Calculated properties

Formula & Symmetry & Theory & Result & experiment \\
\hline
tellurium trioxide & P6$_{3}$22, hexagonal & hybrid DFT (HSE06) & calculated least direct gap 2.19 eV & - \\
LaAu$_{2}$In & Cmcm, orthorhombic & DFT (PBE) & net moment 0.00 μB per atom & - \\
RbLi2AsS4 & I-42m & r2SCAN+rVV10 & density 2.72 g/cm³; energy above competing phases -1 meV/atom; cohesive energy 3.42 eV/atom & - \\
LaBS$_{3}$ & P2$_{1}$, monoclinic & r2SCANh & volume 21.2 Å³ per atom & - \\
Mo3C & R-3c & DFT (r2SCAN) & bulk modulus 285 GPa & - \\
ZrZn & R-3m, rhombohedral & DFT (r2SCAN) & volume 18.2 Å³ per atom & ZrZn (Pm-3m): volume 18.56 Å³/atom (diffraction) \\
CsCl-type scandium arsenide & Pm-3m, cubic & DFT (r2SCAN) & net moment 0.00 μB per atom & - \\
NbCuAl & Amm2, orthorhombic & DFT (r2SCAN) & net moment 0.00 μB per atom & - \\
GdSc$_{2}$B$_{6}$ & P6/mmm, hexagonal & DFT (r2SCAN) & bulk modulus 180 GPa & - \\
CoPt3O4 & C2/c & r2SCAN+U & volume 11.8 Å³ per atom & - \\
Li$_{5}$Sr$_{4}$Mn$_{2}$N$_{8}$ & C2, monoclinic & DFT (r2SCAN) & energy of formation -0.77 eV per atom & - \\
yttrium fluoroselenide & I4/mmm, tetragonal & DFT (r2SCAN) & density 4.06 g/cm³; energy above competing phases 64 meV/atom; cohesive energy 5.66 eV/atom & - \\